DFT results

At the BLYP level, orthorhombic MgIrRuCoC (Pmmm, #47) (SL with (m, n) = (1, 1)) shows a cell volume per atom of 13.1 A^3/atom.
At the MACE-MPA-0 (machine-learned potential) level, tetragonal ErPdAsP (P4/nmm, #129) shows a cell volume per atom of 18.6 A^3/atom.
At the DFT-PBEsol level, monoclinic Hf2ZrTiN2 (P2/m, #10) (SL with (m, n) = (2, 2)) shows a cell volume per atom of 14.7 A^3/atom.
At the DFT-r2SCAN level, orthorhombic LaSO (Cmce, #64) shows a cell volume per atom of 19.5 A^3/atom. In experiments on LaSO (Cmce), the volume is 19.43 Å³/atom (diffraction).